triclinic C$_{20}$H$_{20}$F$_{6}$O$_{4}$PS$_{12}$ (space group P-1), -0.75% strain applied along the [010] axis by HSE06+D3(BJ) → D(E) averaged from about 0.4 eV below to about 0.4 eV above E$_{F}$ 0.059 states/eV per atom
tetragonal CuRhTi$_{4}$ (space group P4/mmm) by r²SCAN → D(E) averaged from about 0.2 eV below to about 0.2 eV above E$_{F}$ 0.532 states/eV per atom
tetragonal Ca$_{3}$N$_{6}$W$_{2}$ (space group I4/mmm) by PBEsol → D(E) averaged from about 0.4 eV below to about 0.4 eV above E$_{F}$ 0.097 states/eV per atom
tetragonal Au$_{5}$Hf$_{3}$ (space group P4/mmm) by SevenNet-0 (machine-learned potential) → Hill shear modulus 15.74 GPa, E$_{Hill}$ 45.65 GPa, stiffness matrix element C11 166.4 GPa, stiffness matrix element C12 151.1 GPa, stiffness matrix element C13 143.6 GPa, stiffness matrix element C33 166.4 GPa
rock-salt GaN (space group Fm-3m), +1.5% biaxial strain in the (110) plane, other dimensions held by GFN1-xTB (tight binding) → E$_{strain}$ 4.026 meV/atom, average in-plane stress (tensile positive) 3.631 GPa
orthorhombic Cd$_{2}$LaPt (space group Cmcm) by PET-OMat-S (machine-learned potential) → atomic volume 23.9 A^3/atom
changchengite (BiIrS), -3.6% strain applied along the [001] axis by r²SCAN → conduction-band effective mass 0.41 m₀
hexagonal ordered Ta$_{0.5}$Nb$_{0.5}$Ir$_{3}$ (space group P-6m2) by TM → atomic volume 14.7 A^3/atom
orthorhombic InKSe (space group Cmcm) by PET-MAD-S 1.6 (machine-learned potential) → Hill shear modulus 14.94 GPa, E$_{Hill}$ 37.81 GPa, Poisson's ratio (Hill) 0.266, longitudinal acoustic velocity (polycrystalline average) 3.381 km/s, shear sound speed (polycrystalline) 1.910 km/s, θ$_{D}$ from the mean sound velocity 200.3 K
rhombohedral MoNbS$_{4}$ (space group R3m), at 4.5 GPa by r²SCAN (remark: doubtful: the average over energy may be far from the value at the Fermi level itself, and can even change the other way) → D(E) averaged from about 0.2 eV below to about 0.2 eV above E$_{F}$ 0.412 states/eV per atom
triclinic AlFSe (space group P-1) by rev-vdW-DF2 → ρ$_{calc}$ 3.612 g/cm^3, average nearest-neighbor distance 2.036 Å, lattice parameter a 3.736 Å, unit-cell parameter b 5.500 Å, length of lattice vector c 6.029 Å, average Se-site bond length (3 nearest neighbors) 2.467 Å
tetragonal AgTi (space group P4/mmm) by HSE06 → atomic volume 17.0 A^3/atom; vs measured: volume 17.17 Å³/atom (diffraction)
orthorhombic La$_{2}$Ni$_{3}$ (space group Cmce), +2% strain applied along the [001] axis by PBEsol → D(E) averaged from about 0.2 eV below to about 0.2 eV above E$_{F}$ 0.840 states/eV per atom, E$_{strain}$ 0.911 meV/atom, uniaxial stress (+ tensile, − compressive) 0.857 GPa
Ca2IrO4 (space group I4/mmm) by PBEsol → calculated band gap E$_{g}$ 0.00 eV
triclinic Hf$_{3}$Rh$_{4}$Si$_{4}$Ti (space group P-1) by PBEsol → D(E) averaged from about 0.4 eV below to about 0.4 eV above E$_{F}$ 0.638 states/eV per atom, energy relative to the Pm ordering 0.457 meV/atom
orthorhombic C$_{2}$Cl$_{2}$FNS (space group P2$_{1}$2$_{1}$2$_{1}$), +3.6% (001) biaxial strain, out-of-plane dimension fixed by r2SCAN+D3(BJ) → conduction-band effective mass 2.80 m₀